* orthorhombic W$_3$Mo$_2$Ni [Amm2]: PBEsol Debye temperature Θ$_D$ from the average sound velocity 339.6 K
* triclinic CuWO$_4$: PBEsol (remark: not the ground state) mean density of states in a window of roughly ±0.4 eV centred on E$_F$ 0.209 states/eV per atom, DOS spin polarization near E$_F$ -23.85 %, largest local magnetic moment (spin contribution) 0.607 μB; vs lab value: ordered moment 0.67 μB (triclinic cuproscheelite, for Cu)
* TiCu2Al [Fm-3m], Ga substituting for Al, 1 in 8: r²SCAN+SOC substitution energy 0.28 eV
* orthorhombic La$_3$Mn$_2$N$_5$(100) slab [Immm], 3.6 Å thick film: BEEF-vdW (remark: not the ground state; doubtful: it includes the strain energy of another functional's geometry) surface energy 0.90 J/m2
* orthorhombic MgP$_2$ [Cmce], substitutional Pb impurity at the P site (Pb$_{P}$) (3-fold site), 1 of 48 replaced: r2SCAN substitution energy 2.18 eV
* rhombohedral Al$_7$PAs$_6$ [R3m], neutral As vacancy (V$_{As}$) (site 4 of 6), 42-atom cell, μ$_i$ = μ$_i$(pure element): LDA (remark: doubtful: it includes the strain energy of another functional's geometry) formation energy E$_f$ 4.27 eV
* Co3Sn7 [Im-3m], Ga substituting for Sn (7-fold site), 1 in 28: r²SCAN+SOC (remark: doubtful: it includes the strain energy of another functional's geometry) substitution energy -0.50 eV
* tetragonal Mg$_3$MnO$_4$(100) slab [I4/mmm], 4.3 Å thick film: PBEsol (remark: not the ground state) valence band maximum below the vacuum level 2.56 eV
* Pt7PdGe2Si6 [Pm], neutral Pt interstitial, 32-atom cell, from the pure elements: r2SCAN formation energy E$_f$ 1.25 eV
* monoclinic Gd$_2$SCl$_4$ [C2/c]: HISS largest local magnetic moment (spin contribution) 7.005 μB
* tetragonal Hf$_3$Se$_2$ [I4/mmm], 2D form, 1-layer: optB86b-vdW (remark: doubtful: it includes the strain energy of another functional's geometry) formation energy per atom -0.88 eV atom⁻¹
* tetragonal Nb$_6$VPt(100) slab [I4/mmm], 11.4 Å thick film: vdW-DF3-opt1 work function Φ 4.57 eV
* WMo3C4 [Pmn21], (100) surface, 7.2 Å film: r2SCAN work function Φ 4.36 eV
* NaBaNb2O6 [Cmmm], neutral Nb interstitial, 30-atom cell, from the pure elements: PBEsol formation energy E$_f$ 3.23 eV
* orthorhombic Pb$_4$S$_3$Se [Cmmm], neutral S antisite on the Pb site (S$_{Pb}$) (next to 4 S and 2 Se), 32-atom supercell: r2SCAN average displacement of first-nearest-neighbor atoms away from the defect site 0.002 Å, largest host-atom relaxation distance 0.325 Å
* Ti2CdC [P63/mmc], neutral O interstitial, 32-atom cell: HSE06 mean density of states in a window of roughly ±0.4 eV centred on E$_F$ 0.388 states/eV per atom
* LaScCu4 [P6/mmm], (10-10) surface, 7.3 Å film: r2SCAN average nearest-neighbor distance ⟨d$_{NN}$⟩ 2.551 Å, geometric slab thickness excluding atomic radii 5.586 Å, minimum distance between any two atoms 2.333 Å
* NbCoAl [I4mm], Hf substituting for Nb, 1 in 9: r2SCAN mean density of states in a window of roughly ±0.4 eV centred on E$_F$ 0.632 states/eV per atom, DOS spin polarization near E$_F$ -14.77 %, cell spin magnetic moment 11.56 μB, largest local magnetic moment (spin contribution) 1.293 μB
* tetragonal BaPdGa$_6$ [P4/mmm], substitutional Li impurity at the Pd site (Li$_{Pd}$), 1 of 4 replaced: HSE06 mean density of states in a window of roughly ±0.4 eV centred on E$_F$ 0.256 states/eV per atom
* hexagonal TaWGe(10-10) slab [P-62m], 12.2 Å thick film: r2SCAN average nearest-neighbor distance ⟨d$_{NN}$⟩ 2.593 Å, geometric slab thickness excluding atomic radii 10.49 Å, minimum distance between any two atoms 2.466 Å
* cubic HfPdAgAl(110) slab [F-43m], 6.8 Å thick film: r2SCAN surface energy 1.53 J/m2
* tetragonal In$_2$GaAl$_2$Sb$_5$(100) slab [I-4m2], 8.9 Å thick film: HSE06 theoretical E$_{gap}$ 1.22 eV
* rhombohedral Ge$_2$Si$_5$C$_5$Sn$_2$ [R3m]: PBEsol mean density of states in a window of roughly ±0.4 eV centred on E$_F$ 0.145 states/eV per atom
* orthorhombic TiVO$_4$(110) slab [C222$_1$], 4.6 Å thick film: r2SCAN valence band maximum below the vacuum level 5.99 eV
* monoclinic Ag$_7$AuCuSn$_2$ [Cm]: HSEsol average volume per atom 17.3 Å3/atom
* hexagonal BiSeBr [P6$_3$mc]: HSE06+D3 theoretical direct gap E$_g$,dir 2.018 eV; vs lab value: BiSeBr (Pnma): smallest direct gap 1.54 eV (film, room-temperature photoluminescence peak)
* monoclinic SnGeSe$_4$ [C2/c]: MACE-MPA-0+D3(BJ) (machine-learned potential) bulk elastic modulus 28 GPa
* CaGe2As2 [R-3m], sheet, 2 layers: rVV10 valence band maximum below the vacuum level 4.08 eV
* tetragonal AlSb(100) slab [P4$_2$/mnm], 11.2 Å thick film: PBEsol CBM depth below vacuum 4.68 eV; vs lab value: AlSb (cubic, F-43m): electron affinity 3.6 eV
* rhombohedral Mn$_2$Pd$_4$InSn [R-3m], neutral Sn antisite on the Pd site (Sn$_{Pd}$) (next to 1 In, 4 Mn and 3 Sn), 32-atom supercell: r2SCAN mean density of states in a window of roughly ±0.4 eV centred on E$_F$ 0.378 states/eV per atom, DOS spin polarization near E$_F$ -22.03 %, cell spin magnetic moment 34.38 μB, largest local magnetic moment (spin contribution) 4.123 μB
* lisiguangite (CuPtBiS$_3$), substitutional Cl impurity at the S site (Cl$_{S}$) (next to 1 Cu and 2 Pt), 1 of 24 replaced: MACE-MPA-0+D3(BJ) (machine-learned potential) substitution energy 0.16 eV
* hexagonal YPt$_2$Ge [P6$_3$/mmc], substitutional Ni impurity at the Pt site (Ni$_{Pt}$), 1 of 16 replaced: PBEsol mean density of states in a window of roughly ±0.4 eV centred on E$_F$ 0.410 states/eV per atom